* delta-GaSe: optB86b-vdW calculated Eg 0.90 eV [experiment: GaSe (P63mc): band gap = 3.0 eV (film, 2 layers, 77 K, scanning tunnelling spectroscopy)]
* Ag2In2Te3Se in Pc: hybrid DFT (HSE06) calculated Eg 1.12 eV
* Cu2SnS2Se in Cmc21: hybrid DFT (HSE06) calculated Eg 0.58 eV
* SnPb5Se5Te in P3m1: hybrid DFT (HSE06) calculated Eg 0.69 eV
* MnPt2Al in Cmmm, (010)-plane biaxial strain: +3%: WC (remark: not the ground state) calculated Eg 0.00 eV
* Ti2W5 in Fmmm, -1.5% biaxial strain in the (001) plane: DFT (r2SCAN) calculated Eg 0.00 eV
* LaRuIrAsP in C2221: BLYP calculated Eg 0.00 eV
* AuGaS2 in I-42d: vdW-DF3-opt2 calculated Eg 0.00 eV
* TlSbF8 in Amm2: evGW0@r²SCAN calculated Eg 3.87 eV
* Ta3Hf3GeSi2 in P-62m: optB86b-vdW calculated Eg 0.00 eV
* C4H10Cl2N10Zn in C2/c, +1.2% biaxial strain in the (001) plane: ωB97X calculated Eg 10.55 eV
* Si4GeSn3 in P3m1: N12 calculated Eg 0.00 eV